InAlN2 (space group I-42d) was studied in DFT-PBEsol, where its lattice constant a equals 4.695 Å, its lattice constant c equals 9.201 Å, its density equals 5.561 g/cm³, its mean distance to the nearest neighbour equals 1.964 Å and its shortest distance between two atoms equals 1.901 Å.

Within DFT (LDA), lanthanum yttrium oxide (space group P-3m1) is found to have a lattice constant a of 3.752 Å and a lattice constant c of 11.67 Å.

Within DFT (r2SCAN), Ca3GeO (space group Imma) is found to have a lattice constant a of 6.646 Å, a lattice constant b of 9.405 Å and a lattice constant c of 6.673 Å. As measured, it has a = 6.676, b = 9.441, c = 6.676 Å (single crystal, 100 K, single-crystal XRD, on the paper's own axes).

Ag2ClBr (space group P3m1) was studied in DFT-PBEsol, where its lattice constant a equals 4.267 Å and its lattice constant c equals 6.879 Å.

Within DFT-PBEsol, GaAlN2 (space group P3m1) is found to have a lattice constant a of 3.147 Å and a lattice constant c of 15.28 Å.

Hf3W3Sb2 (space group R32) was studied in DFT-PBEsol, where its lattice constant a equals 7.426 Å and its lattice constant c equals 9.148 Å.

Mn2Au5 (space group C2/m) was studied in DFT-PBEsol, where its lattice constant a equals 9.155 Å, its lattice constant b equals 3.867 Å, its lattice constant c equals 6.528 Å, its density equals 15.85 g/cm³, its mean distance to the nearest neighbour equals 2.787 Å and its β of the conventional cell equals 96.89 °.

Cd2Zr2P3Cl3 (space group C2/m) was studied in PBE+D3(BJ), where its lattice constant a equals 17.81 Å, its lattice constant b equals 3.749 Å, its lattice constant c equals 6.763 Å, its density equals 4.484 g/cm³, its mean distance to the nearest neighbour equals 2.576 Å and its β of the conventional cell equals 95.77 °.

Within DFT-PBE, AuGa8Sb (space group C2) is found to have a lattice constant a of 6.196 Å, a lattice constant b of 10.86 Å and a lattice constant c of 6.113 Å.

LuSc2N3 (space group C2/m) was studied in DFT-PBE, where its lattice constant a equals 5.647 Å, its lattice constant b equals 9.770 Å and its lattice constant c equals 3.254 Å.

Mg3MnTe4 (space group P-4m2) was studied in DFT-PBE, where its lattice constant a equals 4.561 Å and its lattice constant c equals 12.90 Å.

Within DFT (r2SCAN), a selenium substitutional on sulfur (Se_S) (4-fold site) in KCu4S3 (space group P4/mmm) (site fraction 1/12) is found to have a lattice constant a of 3.864 Å, a lattice constant c of 9.350 Å, a mean distance from the doped site to its 4 nearest neighbours of 2.422 Å and a change in volume per atom of 1.012 %.